| formula | space group | theory | mean atomic volume [Å³/atom] | experiment |
|---|---|---|---|---|
| SrNb2O6 | Pbcn, #60 | r2SCAN+rVV10 | 13.3 | SrNb2O6 (P21/c): volume 13.18 Å³/atom (diffraction) |